Calculated properties

Q: What does PBE give for ScInN2 (Pm) (remark: doubtful: it includes the strain energy of another functional's geometry)?
A: The E_form is -0.76 eV atom⁻¹.

Task: estimate the optB88-vdW result for BaSrFeH6 (F-43m).
Answer: volume per atom 12.4 Å³ per atom

Task: estimate the AM05 result for FePtNi2 (Pmmm) (-1.2% biaxial strain in the (001) plane).
Answer: density of states within about 0.2 eV of the Fermi energy 1.010 states/eV per atom, average Fermi velocity 2.792 10⁵ m/s, spin polarisation of the electronic states near the Fermi level -48.25 % and maximum spin magnetic moment on a single atom 2.783 μ_B

Q: What does SevenNet-0 (machine-learned potential) give for InGaSn2O6 (R3)?
A: The shear modulus (VRH average) is 45.37 GPa, the Hill-averaged Young's modulus is 122.8 GPa, the elastic modulus C11 is 219.1 GPa, the elastic modulus C12 is 129.9 GPa, the elastic modulus C13 is 99.76 GPa and the elastic modulus C33 is 177.2 GPa.

Q: What does PBEsol+SOC give for NaAgCl2 (P4/mmm)?
A: The hole conductivity effective mass (directional harmonic mean) is 0.725 m₀.

Q: What does PBEsol give for Ge3Si (P3m1) (+2.4% biaxial strain in the (0001) plane, other dimensions held)?
A: The lowest ω_opt(Γ) (< 0 if imaginary) is 50.50 cm-1.

Q: What does PBE give for Zn2Hg2S3Se (Pmm2)?
A: The longest Se bond length in the first coordination shell is 2.672 Å.

As measured, CoPt (P4/mmm) has a formation enthalpy of -25 kJ/mol (thermochemical compilation).
Q: What does PBE give for L11 CoPt?
A: The E_form is -0.04 eV atom⁻¹.

Task: estimate the MEAM (force field) result for MnFeCo2Ni4 (Pmm2).
Answer: volume per atom 11.3 Å³ per atom

Task: estimate the MACE-MPA-0 (machine-learned potential) result for CrVO3 (R32).
Answer: bulk modulus B 205 GPa

Task: estimate the PBE result for In4PN3 (P-43m).
Answer: shear modulus (VRH average) 41.13 GPa, Hill-averaged Young's modulus 108.1 GPa, elastic modulus C11 131.5 GPa, elastic modulus C12 79.95 GPa, elastic modulus C44 56.26 GPa and Poisson's ratio (Voigt–Reuss–Hill average) 0.314

Q: What does PBEsol give for BaMnAu2 (P4/mmm) (+1% biaxial strain in the (110) plane, other dimensions held)?
A: The mean nearest-neighbour distance is 2.951 Å, the minimum distance from Au to its nearest neighbors is 2.802 Å and the longest Au bond length in the first coordination shell is 2.823 Å.

Q: What does PBEsol give for Pb2HfNbO6 (P4/mmm) (-1.2% biaxial strain in the (110) plane)?
A: The unit cell dimension a is 4.076 Å, the unit-cell edge length c is 8.060 Å, the mass density is 9.700 g/cc, the mean nearest-neighbour distance is 2.182 Å, the minimum distance from Nb to its nearest neighbors is 1.980 Å and the longest Nb bond length in the first coordination shell is 2.038 Å.

Q: What does PET-OMAD-S (machine-learned potential) give for Zn4Se3Te (Cm) (+1% uniaxial strain along [010])?
A: The energy relative to the unstrained structure is 0.566 meV atom⁻¹ and the σ_uniaxial (tensile > 0) is 0.751 GPa.

Q: What does PBEsol give for Sc2TiSiO7 (Cm) (-2.4% biaxial strain in the (001) plane)?
A: The calculated minimum vertical band gap is 4.021 eV.

Task: estimate the LDA result for PbZrO3 (Amm2) (-0.8% biaxial strain in the (010) plane).
Answer: hole conductivity effective mass (directional harmonic mean) 0.524 m₀, energy relative to the unstrained structure 1.310 meV atom⁻¹ and average of the two in-plane principal stresses (tension taken as positive) -1.877 GPa

Task: estimate the revTPSS result for HgAgBrI (P3m1) (at 3 GPa) (remark: doubtful).
Answer: density of states within about 0.4 eV of the Fermi energy 0.498 states/eV per atom

When unstrained CoFe (Pm-3m) is measured, the volume is 11.66 Å³/atom (diffraction).
Task: estimate the MACE-MPA-0 (machine-learned potential) result for CoFe (Cm) (+1.6% uniaxial strain along [100]).
Answer: volume per atom 11.7 Å³ per atom

Q: What does PBEsol give for a 2D sheet of WReS4 (+2% uniaxial strain along a shortest lattice vector, other dimensions held)?
A: The calculated electronic band gap is 0.00 eV.

Q: What does LDA (VWN) give for HfOTe (P-6m2) (on the lattice of PtOTe)?
A: The calculated electronic band gap is 0.00 eV.

Task: estimate the MACE-MPA-0 (machine-learned potential) result for CuAl2B6 (R-3m) (remark: without LO-TO splitting).
Answer: ω_max(Γ) 626 cm-1

Q: What does PBEsol give for Na2SeO3 (P321) (+0.75% biaxial strain in the (0001) plane)?
A: The electron band mass is 1.16 m₀.

Q: What does GFN1-xTB (tight binding) give for Si2CGe (Cm) (-0.5% biaxial strain in the (001) plane)?
A: The density of states within about 0.2 eV of the Fermi energy is 0.360 states/eV per atom, the energy relative to the unstrained structure is 0.221 meV atom⁻¹ and the average of the two in-plane principal stresses (tension taken as positive) is -0.552 GPa.

Task: estimate the PBEsol result for Mg2SiGeO6 (Cm) (+2.25% shear strain between [010] and [100]).
Answer: electron band mass 0.37 m₀

Task: estimate the PBE result for HfNbV2O8 (P2).
Answer: density of states within about 0.4 eV of the Fermi energy 0.442 states/eV per atom, spin polarisation of the electronic states near the Fermi level 98.24 % and maximum spin magnetic moment on a single atom 1.225 μ_B

Q: What does PBEsol give for CdB4Ga (Pmmm)?
A: The E_form is 0.46 eV atom⁻¹.

Q: What does PBE give for monoclinic AlNbO4 (+0.5% uniaxial strain along [100])?
A: The energy relative to the unstrained structure is 0.172 meV atom⁻¹ and the σ_uniaxial (tensile > 0) is 1.029 GPa.

Task: estimate the r2SCAN+rVV10 result for SrO (P4/nmm) (remark: doubtful).
Answer: hole conductivity effective mass (directional harmonic mean) 1.481 m₀

Q: What does PBEsol give for In5Ga3Se8 (C2)?
A: The hole conductivity effective mass (directional harmonic mean) is 0.262 m₀.

Experimentally, unstrained SnSe (Pnma) has a density of 6.179 g/cm³.
Q: What does PBEsol give for rock-salt SnSe (+0.8% biaxial strain in the (001) plane)?
A: The mass density is 6.181 g/cc, the mean nearest-neighbour distance is 2.965 Å, the minimum distance from Sn to its nearest neighbors is 2.965 Å, the longest Sn bond length in the first coordination shell is 2.993 Å and the ε⊥ (normal to the (001) plane) is -0.121 %.

Task: estimate the r2SCAN result for Sc3AlO6 (R3).
Answer: E_form -3.66 eV atom⁻¹

Q: What does SevenNet-0 (machine-learned potential) give for ScAl3O6 (R-3)?
A: The volume per atom is 9.5 Å³ per atom.